Task: estimate the PET-OMat-S (machine-learned potential) result for monoclinic Nb₃WC₂ (niobium tungsten carbide) in Cm (ε_[001] = -0.5%, uniaxial).
Answer: cell volume per atom 13.8 Å^3/atom

Q: What does GGA-PBE give for cubic PdAs₂ (palladium arsenide) in Pa3̄?
A: The cell volume per atom is 18.7 Å^3/atom.
When PdAs2 (Pa-3) is measured, the volume is 17.87 Å³/atom (diffraction).

Task: estimate the GGA-PBEsol result for monoclinic BaCaMg₄As₄ (barium calcium magnesium arsenide) in P2/m ((001) plane strained biaxially by -0.8%).
Answer: cell volume per atom 24.5 Å^3/atom

Task: estimate the LDA result for monoclinic intermetallic PtCu₃Sn₄ in P2/m.
Answer: cell volume per atom 18.4 Å^3/atom

Q: What does PBE+D4 give for rhombohedral MgI₂ (magnesium iodide) in R3̄m ((0001) plane strained biaxially by -0.8%)?
A: The cell volume per atom is 33.4 Å^3/atom.
In the lab, unstrained MgI2 (P-3m1) shows a volume of 34.18 Å³/atom (150 K, diffraction).

Task: estimate the MACE-MPA-0 (machine-learned potential) result for hexagonal intermetallic GdOs₃Pb₂ in P6/mmm (external pressure of 3 GPa).
Answer: cell volume per atom 20.5 Å^3/atom

Task: estimate the SevenNet-l3i5 (machine-learned potential) result for trigonal NbSiC₂ in P3m1.
Answer: cell volume per atom 12.4 Å^3/atom

Q: What does MACE-MPA-0+D3(BJ) (machine-learned potential) give for tetragonal Sc₂InN₃ (scandium indium nitride) in I4/mmm?
A: The cell volume per atom is 11.7 Å^3/atom.

Q: What does PET-OMat-S (machine-learned potential) give for trigonal CeOTe in P3m1 ((112̄0) plane strained biaxially by +1.6%)?
A: The cell volume per atom is 25.9 Å^3/atom.

Q: What does GGA-PBE give for tetragonal Cu₃VO₄ (copper vanadium oxide) in I4̄2m?
A: The cell volume per atom is 11.9 Å^3/atom.

Task: estimate the r²SCAN result for InAlSb2 in P3m1 (+1% uniaxial strain along [11-20]).
Answer: cell volume per atom 32.4 Å^3/atom

Task: estimate the MACE-MPA-0 (machine-learned potential) result for trigonal PdPtTe₂ (palladium platinum telluride) in P3̄m1.
Answer: cell volume per atom 22.5 Å^3/atom

Task: estimate the GGA-PBEsol result for hexagonal InGaTe₃ (indium gallium telluride) in P6₃/mmc.
Answer: cell volume per atom 31.3 Å^3/atom

Task: estimate the GGA-PBEsol result for trigonal ordered Ge₀.₂₅Si₀.₇₅C in P3m1 (ε_[0001] = -1.5%, uniaxial).
Answer: cell volume per atom 10.6 Å^3/atom

Task: estimate the GGA-PBEsol result for GaBNP in P3m1 (at 10 GPa).
Answer: cell volume per atom 11.3 Å^3/atom

Task: estimate the GGA-PBEsol result for Co4GeSi3 in R3 (+1% biaxial strain in the (10-10) plane).
Answer: cell volume per atom 11.0 Å^3/atom

Q: What does SevenNet-0 (machine-learned potential) give for C15 HfV2 in Fd-3m (+2% biaxial strain in the (001) plane)?
A: The cell volume per atom is 16.5 Å^3/atom.
In experiments on unstrained HfV2 (Fd-3m), the volume is 16.97 Å³/atom (diffraction).

Q: What does GGA-PBEsol give for cubic intermetallic CaRh₂ in Fd3̄m (external pressure of 10 GPa)?
A: The cell volume per atom is 16.2 Å^3/atom.

Q: What does GGA-PBEsol give for Pt10Zn3Sn3 in Amm2 (-2.4% biaxial strain in the (100) plane)?
A: The cell volume per atom is 15.4 Å^3/atom.

Task: estimate the GGA-PBEsol result for orthorhombic SnZrSi₂O₈ in Amm2 (external pressure of 1.5 GPa).
Answer: cell volume per atom 10.7 Å^3/atom

Task: estimate the GGA-PBE result for orthorhombic Ta₂O₅ (tantalum oxide) in Cmmm.
Answer: cell volume per atom 14.1 Å^3/atom
When Ta2O5 (Pmmm) is measured, the volume is 12.73 Å³/atom (diffraction).

Q: What does vdW-DF-C09 give for hexagonal YAlO₃ in P6₃/mmc ((112̄0) plane strained biaxially by +1.5%)?
A: The cell volume per atom is 12.0 Å^3/atom.
In experiments on unstrained YAlO3 (P63/mmc), the volume is 12.34 Å³/atom (diffraction).

Q: What does GGA-PBEsol give for tetragonal Sr₂FeBiO₆ (strontium iron bismuth oxide) in P4/mmm?
A: The cell volume per atom is 13.5 Å^3/atom.

Task: estimate the rev-vdW-DF2 result for trigonal Cu₂PbSnTe₅ (copper lead tin telluride) in P3m1.
Answer: cell volume per atom 27.5 Å^3/atom

Q: What does GGA-PBE give for orthorhombic intermetallic Mg₂CdPb in Pmm2?
A: The cell volume per atom is 24.3 Å^3/atom.

Q: What does SevenNet-l3i5 (machine-learned potential) give for trigonal ordered Ge₀.₅Si₀.₅O₂ in P321 (external pressure of 6 GPa)?
A: The cell volume per atom is 15.2 Å^3/atom.

Q: What does PET-MAD-S 1.6 (machine-learned potential) give for tetragonal Li₂BaSrF₆ (lithium barium strontium fluoride) in P4/mmm?
A: The cell volume per atom is 11.9 Å^3/atom.

Task: estimate the GGA-PBEsol result for monoclinic ordered Hf₀.₅Ti₀.₅O₂ in Pc.
Answer: cell volume per atom 10.7 Å^3/atom

Q: What does GGA-PBE give for AgIn2 in P-3m1?
A: The cell volume per atom is 23.5 Å^3/atom.
Experiment gives AgIn2 (I4/mcm) a volume of 22.17 Å³/atom (diffraction).

Task: estimate the PET-OMat-S (machine-learned potential) result for monoclinic ordered Sn₀.₁₂₅Si₀.₈₇₅ in Pm ((100) plane strained biaxially by +1.5%).
Answer: cell volume per atom 22.6 Å^3/atom

Q: What does MACE-MPA-0 (machine-learned potential) give for L12 Pt₃Fe in Pm3̄m (remark: not the ground state)?
A: The cell volume per atom is 15.0 Å^3/atom.
When Pt3Fe (Pm-3m) is measured, the volume is 14.42 Å³/atom (diffraction).

Task: estimate the r²SCAN result for orthorhombic ZrTiVSi₃ (zirconium titanium vanadium silicide) in Amm2.
Answer: cell volume per atom 15.5 Å^3/atom